Q: What does PET-OMat-S+D3(BJ) (machine-learned potential) give for CaAlSnH (P3m1)?
A: The atomic volume is 19.8 Å3/atom.

Task: estimate the AM05 result for PtTe₂ (Fd3̄m).
Answer: atomic volume 28.8 Å3/atom
Experiment gives PtTe2 (P-3m1) a volume of 24.43 Å³/atom (diffraction).

Task: estimate the PBEsol result for CoNi3Cu2In2 (Fmmm).
Answer: atomic volume 12.8 Å3/atom

Task: estimate the PBEsol result for PtSe₂ (Pnnm).
Answer: atomic volume 20.5 Å3/atom
Experiment gives PtSe2 (P-3m1) a volume of 20.18 Å³/atom (diffraction).

Task: estimate the r²SCAN+D3(BJ) result for NbPtMo2Se8 (Pmm2).
Answer: atomic volume 21.0 Å3/atom

Task: estimate the r²SCAN result for MgAlInSe4 (Imma).
Answer: atomic volume 24.1 Å3/atom

Q: What does N12 give for TiVSi (P4/nmm) (+1% uniaxial strain along [100])?
A: The atomic volume is 14.1 Å3/atom.

Q: What does HISS give for CuAuAgIn (I-4m2)?
A: The atomic volume is 17.1 Å3/atom.

Task: estimate the PBEsol result for In2Ga3NAs4 (R3m).
Answer: atomic volume 22.1 Å3/atom

Q: What does PBEsol give for MgSc₂Se₂Te₂ (P1)?
A: The atomic volume is 31.8 Å3/atom.

Task: estimate the PET-OMAD-S (machine-learned potential) result for Ag3BiS4 (I-42m).
Answer: atomic volume 24.0 Å3/atom

Task: estimate the LDA result for CaAgRhH₆ (F4̄3m) (+0.75% uniaxial strain along [001]).
Answer: atomic volume 8.8 Å3/atom

Task: estimate the PBEsol result for Si₄C₃Ge (P4̄3m) (-0.5% biaxial strain in the (001) plane).
Answer: atomic volume 12.5 Å3/atom

Q: What does LDA give for GaAl2N3 (I-4m2) (-2% biaxial strain in the (001) plane)?
A: The atomic volume is 10.3 Å3/atom.

Q: What does B3PW91 give for cubic CsCdCl₃ (Pm3̄m)?
A: The atomic volume is 29.9 Å3/atom.
When CsCdCl3 (Pm-3m) is measured, the volume is 28.12 Å³/atom (diffraction).

Q: What does r²SCAN give for Ga₃AlN₂P₂ (Cm) (+1.5% uniaxial strain along [010])?
A: The atomic volume is 15.3 Å3/atom.

Task: estimate the PET-MAD-S 1.6 (machine-learned potential) result for Ca₂RuRhN₂ (Pmmm).
Answer: atomic volume 15.7 Å3/atom

Task: estimate the PBEsol result for GaAl₅N₆ (P31m).
Answer: atomic volume 10.6 Å3/atom

Task: estimate the PBEsol result for KTaP₂ (I4̄2d).
Answer: atomic volume 30.4 Å3/atom

Task: estimate the PBEsol result for Hg4Zn3Se2Te5 (R3m) (+2.4% biaxial strain in the (11-20) plane).
Answer: atomic volume 30.8 Å3/atom

Task: estimate the rVV10 result for HfTe₃ (P2₁/m).
Answer: atomic volume 30.3 Å3/atom

Q: What does r²SCAN give for In₃Al₄P₄As₃ (R3m) (at 3 GPa)?
A: The atomic volume is 22.9 Å3/atom.

Q: What does PET-OMAD-S (machine-learned potential) give for Ag₂B₂TeS₂Se (C2)?
A: The atomic volume is 17.9 Å3/atom.

Q: What does HSE06 give for Ag₂In₂Te₃Se (C2)?
A: The atomic volume is 32.7 Å3/atom.